KLaS2 (R-3m): calculated and measured properties

Lattice constant c
- calculated, GGA-PBEsol: 21.7 Å
- calculated, r²SCAN: 21.95 Å
- calculated, HSE: 22.04 Å
- measured: 21.929 Å (X-ray diffraction)

Lattice constant a
- calculated, GGA-PBEsol: 4.242 Å
- calculated, HSE: 4.282 Å
- calculated, r²SCAN: 4.291 Å
- measured: 4.265 Å (300 K, diffraction)
- measured: 4.264 Å (α-NaFeO2 type, X-ray diffraction)

Volume
- calculated, r2SCAN+D3(BJ): 28.59 Å³/atom
- calculated, GGA-PBEsol: 28.17 Å³/atom
- calculated, PBEsol+D3(BJ): 26.88 Å³/atom
- calculated, r²SCAN: 29.17 Å³/atom
- calculated, rSCAN: 29.04 Å³/atom
- calculated, PET-OMAD-S (machine-learned potential): 28.26 Å³/atom
- calculated, r2SCAN+rVV10: 28.66 Å³/atom
- calculated, HSE: 29.16 Å³/atom
- calculated, PET-OMat-S (machine-learned potential): 29.45 Å³/atom
- calculated, HSEsol: 28.28 Å³/atom
- calculated, DFT-LDA: 27.06 Å³/atom
- calculated, GGA-PBE: 29.46 Å³/atom
- calculated, CHGNet 0.3.0 (machine-learned potential): 29.46 Å³/atom
- calculated, revTPSS: 29.24 Å³/atom
- measured: 28.79 Å³/atom (300 K, diffraction)